Computed values

SiS2F12 in P-3 | r2SCAN+rVV10 | cell volume per atom 14 Å³ per atom
La2AlI3 in P-3m1 | DFT (PBEsol) | cell volume per atom 37 Å³ per atom
Hf2CoRhSb2 in I-42d | DFT (r2SCAN) | cell volume per atom 19 Å³ per atom
CsPr2LuI2O12 in R-3 | r2SCAN0 | cell volume per atom 18 Å³ per atom
BeZn2GeP2Se2 in P-4m2 | DFT (r2SCAN) | cell volume per atom 20 Å³ per atom
PbPTe3 in R-3 | HSE06+D3 | cell volume per atom 31 Å³ per atom
Li3SnSb3Te6Se in R3 | DFT (r2SCAN) | cell volume per atom 29 Å³ per atom
GaAl6Sb7 in R3 | DFT (r2SCAN) | cell volume per atom 29 Å³ per atom
Au4Sb3 in R-3m | rev-vdW-DF2 | cell volume per atom 23 Å³ per atom
Li7MgTe2 in R3m | r2SCAN+rVV10 | cell volume per atom 21 Å³ per atom
RhIrSe3 in Pca21 | r2SCAN+rVV10 | cell volume per atom 18 Å³ per atom
Lu5YN4 in P-3m1 | DFT (r2SCAN) | cell volume per atom 17 Å³ per atom
SiSF8 in R3m | r2SCAN+rVV10 | cell volume per atom 14 Å³ per atom
Sr3In(BO3)3 in R-3 | DFT (r2SCAN) | cell volume per atom 12 Å³ per atom
Fe3Co2Sn in P-3m1 | DFT (r2SCAN) | cell volume per atom 13 Å³ per atom
LaCd2ZnP3 in Cmcm | r2SCAN+rVV10 | cell volume per atom 23 Å³ per atom
SrMnSbO6 in P312 | DFT (r2SCAN) | cell volume per atom 14 Å³ per atom
Be3SiAs2Te2 in Cmm2 | DFT (r2SCAN) | cell volume per atom 21 Å³ per atom
antimony selenide in P21/m | r2SCAN+rVV10 | cell volume per atom 29 Å³ per atom [experiment: Sb2Se3 (Pnma): volume = 26.92 Å³/atom (diffraction)]
Li2HgSiSe4 in I-4 | r2SCAN+rVV10 | cell volume per atom 24 Å³ per atom
NiW2Se4Cl2 in P-3m1 | r2SCAN+rVV10 | cell volume per atom 20 Å³ per atom
In3GaS4 in R3m | r2SCAN+rVV10 | cell volume per atom 25 Å³ per atom
Sm3Ni6Sb5 in P21/m | r2SCAN+rVV10 | cell volume per atom 19 Å³ per atom
CuAuAl4 in P4/mmm | DFT (r2SCAN) | cell volume per atom 17 Å³ per atom